crystal; symmetry; functional; result; measured
monoclinic Ba2V(BO3)2; C2/m; r²SCAN+U shifted to the HSE06 gap; "refractive index n for 589 nm light polarised almost normal to the a–b plane 1.81; refractive index nb at 589 nm 1.89; refractive index at 589 nm for light polarized at 7° to a 1.92"; -
Ni5RhZn6; Cmmm; r2SCAN meta-GGA; calculated band-gap energy 0.00 eV; -
monoclinic GeTeSe; C2/m; r²SCAN+rVV10; "Se-site Vzz -39.2 ×10²¹ V/m²; EFG asymmetry parameter η at the Se site 0.33"; -
orthorhombic CaInGaSn; Pmmm; r2SCAN meta-GGA; "unscreened Drude ħω_p 7.29 eV; lowest principal unscreened plasma frequency 6.42 eV; lowest volume plasmon energy Ep 12.72 eV; quasi-static Q_LSPR (−ε1/ε2) at 633 nm 1.2; solar energy absorption of an opaque layer 19 %; daylight transmission at 10 nm thickness 20 %"; -
orthorhombic Ti2VSb; Ama2; r2SCAN meta-GGA; bandgap calculated with spin–orbit coupling (SOC) 0.00 eV; -
trigonal RbNiIrCl6; P312; r²SCAN+U+rVV10; "Bader volume averaged over Rb sites 28.3 Å³; Bader volume averaged over Ni sites 10.1 Å³; Bader volume averaged over Ir sites 14.8 Å³; Bader volume averaged over Cl sites 27.7 Å³"; -
tetragonal Ru4RhAl5; P4/mmm; r2SCAN meta-GGA; electronic DOS at the Fermi energy 0.64 per eV per atom; -
Cs2ReOCl5; I4mm; r²SCAN+rVV10; "per-atom electron population of the occupied Cl(3p) states 5.5; DOS-weighted average of E − E_VBM over occupied Cl 3p states -3.31 eV"; -
Sr2Rh3Cu; R-3m; r2SCAN meta-GGA; "Sr 4d partial density of states at the Fermi level per eV per Sr atom 0.12; Rh 4d partial density of states at the Fermi level per eV per Rh atom 0.98; Cu 3d partial density of states at the Fermi level per eV per Cu atom 0.12"; -
monoclinic HfTaTe4; C2/m; r²SCAN+rVV10; enthalpy of formation -0.66 eV atom⁻¹; -
monoclinic Ba2CoCl6; P21/c; r²SCAN+U+rVV10; energy separation to the next valence band of the same spin 0.08 eV; -
CH4N5Cl; Cc; r²SCAN+rVV10; V/N 11.4 Å3/atom; volume = 12.11 Å³/atom (diffraction)
orthorhombic Ru2AlP; Cmcm; r2SCAN meta-GGA; resistivity–mean free path product along the worst axis 23.0 ×10⁻¹⁶ Ω m²; -
trigonal Ni2Al2Si; P-3m1; r2SCAN meta-GGA; "Al quadrupolar coupling constant CQ (absolute value) 6.02 MHz; highest-frequency Al NQR line 1.80 MHz; Si-site Vzz 5.04 ×10²¹ V/m²; EFG asymmetry parameter η at the Si site 0.00"; -
Ca2Cd2As3; C2/m; r2SCAN meta-GGA; V/N 24.2 Å3/atom; -
Sc5Ni2PtIn2; P4/mbm; r2SCAN meta-GGA; "ε2^inter(0.5 eV) 71; ε2^inter(0.75 eV) 49; ε2^inter(1 eV) 43; ε2^inter(1.25 eV) 31; ε2^inter(1.5 eV) 21; ε2^inter(2 eV) 16"; -